Simulation summary

Formula; Space group; experiment; Theory; Remark; E_f [eV per atom]
Ga2ZnTi5; I4/mmm; -; HSE; doubtful: it includes the strain energy of another functional's geometry; -0.29
Zr3Fe2Si4; C2/m; -; SevenNet-0 (machine-learned potential); -; -0.80
CoMgLiNaF6; R3; -; HSE; -; -3.04
ZnNiAs; P4/nmm; -; LDA; doubtful: it includes the strain energy of another functional's geometry; -0.25
Mg2Sn3Se2Te3; Immm; -; GGA-PBEsol; -; -0.57
La2Ru5Si4; Fmmm; -; GGA-PBEsol; -; -0.76
CuCo4; I4/m; -; GGA-PBEsol; -; 0.09
W2VGe3Si3; I4mm; -; vdW-DF-cx; doubtful: it includes the strain energy of another functional's geometry; -0.22
CuRu2NbTa2; P4mm; -; BEEF-vdW; doubtful: it includes the strain energy of another functional's geometry; -0.13
AlGaSe3; Cc; -; r²SCAN; -; -0.85
ZnSeF; C2; -; r²SCAN; -; -1.46
CaBaGe; Pnma; -; r²SCAN+SOC; doubtful: it includes the strain energy of another functional's geometry; -0.72
Bi2RhMg6; P-62m; -; r²SCAN; -; -0.30
YCu2Zn; Pnma; -; LDA; doubtful: it includes the strain energy of another functional's geometry; -0.25
Rh3Bi2Se2; C2/m; -; r²SCAN; -; -0.37
PtIrRaSe6; P312; -; GGA-PBEsol; -; -0.43
CuYP; P-6m2; -; PET-OMat-S (machine-learned potential); -; -1.04
Ru12RhPd; P2/m; -; GGA-PBEsol; -; 0.11
Sr4Zn3HgO8; R-3m; -; LDA; doubtful: it includes the strain energy of another functional's geometry; -2.19
Al4Ni2PtCo; P4mm; -; PET-OMat-S (machine-learned potential); -; -0.71
Cs2GeBrCl4I; I4mm; -; HSE; -; -1.36
HfPd3; R-3m; HfPd3 (P63/mmc): formation enthalpy = -354 kJ/mol, or -0.917 eV per atom; r²SCAN; -; -0.87
AlAg2La8; C2/m; -; optB86b-vdW; doubtful: it includes the strain energy of another functional's geometry; -0.15
ordered In0.6Ga0.4As0.2Sb0.8; Imm2; -; MACE-MPA-0+D3(BJ) (machine-learned potential); -; -0.09